DFT results

Task: estimate the PET-OMAD-S (machine-learned potential) result for the (100) surface of RbCaSb (space group P4/nmm) (13.3 Å film).
Answer: surface energy γ 0.43 J m-2

Task: estimate the HSE06 result for the (11$\bar{2}$0) rhombohedral KInSbH surface (space group R3m) (11.3-Å-thick slab).
Answer: electron affinity 2.46 eV

Task: estimate the HSE12 result for the (100) tetragonal TiRh$_{5}$Zn$_{2}$ surface (space group I4/mmm) (3.9-Å-thick slab).
Answer: WF 4.72 eV

Task: estimate the HSE06 result for the (010) orthorhombic TeSe surface (space group P2$_{1}$2$_{1}$2$_{1}$) (6.6-Å-thick slab) (remark: doubtful: this k-mesh is coarse for a metal).
Answer: ionization potential (IP) 4.99 eV

Task: estimate the PBEsol result for neutral $\mathrm{v_{C}}$ in high-pressure hexagonal dilithium carbonate (relative to the pure elements, supercell of 36 atoms).
Answer: ΔE$_{f}$ 6.17 eV

Q: What does PBEsol give for $\mathrm{Ga_{In}}$ (10-fold site) in hexagonal Ba$_{4}$SrIn$_{6}$ (space group P$\bar{6}$m2) (substitution level 1/18)?
A: The ΔE$_{sub}$ is 0.04 eV.

Task: estimate the r2SCAN result for tetragonal La$_{2}$Cu$_{3}$ZnSn$_{4}$ (space group P$\bar{4}$m2).
Answer: atomic volume 21.8 Å^3/atom

Q: What does HISS give for the (110) tetragonal Hf$_{2}$NbGa surface (space group P4/mmm) (9.7-Å-thick slab)?
A: The WF is 4.47 eV.

Q: What does PET-OMat-S (machine-learned potential) give for $\mathrm{Al_{Mg}}$ in orthorhombic MgHf$_{2}$In$_{3}$ (space group Cmmm) (substitution level 1/6)?
A: The ΔE$_{sub}$ is 0.04 eV.

Task: estimate the r2SCAN+rVV10 result for $\mathrm{Hf_{La}}$ (next to 3 Pt) in tetragonal La$_{8}$IrPt$_{5}$ (space group I$\bar{4}$) (Hf doping level: 6.25%).
Answer: N(E) within ~0.4 eV of E$_{F}$ 0.784 states/eV per atom

Task: estimate the PET-MAD-S 1.6 (machine-learned potential) result for Cs4Li3AgTi2Te8 (space group C2).
Answer: G$_{Hill}$ 7.49 GPa, Hill-averaged Young's modulus 19.27 GPa, highest Γ-point phonon frequency of the simulation cell 347.4 1/cm, mixing enthalpy with respect to C222 Cs$_{2}$Li$_{2}$TiTe$_{4}$ and C222 Cs$_{2}$Ag$_{2}$TiTe$_{4}$ -2.797 meV/atom, VRH Poisson's ratio 0.287 and isotropic aggregate V$_{P}$ 2.362 km/s

Q: What does PET-OMAD-S (machine-learned potential) give for NaAlSi (space group P4/nmm)?
A: The atomic volume is 20.5 Å^3/atom.
Measurements on NaAlSi (P4/nmm) find a volume of 21.03 Å³/atom (diffraction).

Q: What does WC give for CuHfP2 (space group P4/nmm) (remark: without LO-TO splitting)?
A: The highest Γ-point phonon frequency is 366 1/cm.

Q: What does PET-OMAD-S (machine-learned potential) give for MgAg3ZnGa (space group P21/m)?
A: The atomic volume is 16.6 Å^3/atom.

Q: What does vdW-DF2 give for the (010) surface of Si3Ge2Sn (space group Cm) (4.0 Å film, hydrogen-capped)?
A: The electron affinity is 3.27 eV.

Q: What does PBEsol give for Ag substituting for Mg in Ca5Mg (space group P-6m2) (1 in 4)?
A: The mean distance between the dopant and its 12 nearest neighbours is 3.591 angstrom and the change in average atomic volume is 0.880 %.